According to DFT (r2SCAN), Rb3Nb2AsSe11 (Cc) has a cell parameter a of 15.273 Å, a unit cell dimension b of 13.556 Å, a cell parameter along the c axis of 10.165 Å and an angle β between lattice vectors a and c of 99.38 °.

According to DFT-PBEsol, In2Na2GeS6 (No. 9) has a cell parameter a of 12.040 Å, a unit cell dimension b of 7.928 Å, a cell parameter along the c axis of 12.296 Å and an angle β between lattice vectors a and c of 108.74 °. In the lab, it shows a = 12.165, b = 7.821, c = 12.236 Å (single crystal, 293 K, single-crystal X-ray diffraction, on the paper's own axes).

According to DFT (r2SCAN), L21 SnCuRh2 has a cell parameter a of 6.158 Å. Experimentally, it has a = 6.146 Å (L21 Heusler, powder, 298 K).

At the B3LYP level, rhombohedral perovskite AlLaO3 shows a cell parameter a of 5.412 Å and a cell parameter along the c axis of 13.195 Å. Experiment gives AlLaO3 (R-3c) a = 3.79 Å (rhombohedrally distorted perovskite, pseudo-cubic cell).

At the HSEsol level, delta-Er2S3 shows a cell parameter a of 9.996 Å, a unit cell dimension b of 3.938 Å, a cell parameter along the c axis of 17.276 Å and an angle β between lattice vectors a and c of 98.70 °.

According to DFT-PBEsol, LiGaSe2 (lithium gallium selenide) (No. 33) has a cell parameter a of 6.845 Å, a unit cell dimension b of 8.241 Å and a cell parameter along the c axis of 6.549 Å. As measured, it has a = 6.832, b = 8.237, c = 6.535 Å (diffraction, on the paper's own axes).

According to r2SCAN-L, Rh2S3 (rhodium sulfide) (No. 60) has a cell parameter a of 8.559 Å, a unit cell dimension b of 6.039 Å and a cell parameter along the c axis of 6.194 Å. When it is measured, a = 8.462, b = 5.985, c = 6.138 Å (diffraction, on the paper's own axes).

At the revPBE+D3 level, GdIn3 (Pm-3m) shows a cell parameter a of 4.576 Å. Experiment gives it a = 4.606 Å (powder, 297 K, X-ray diffraction).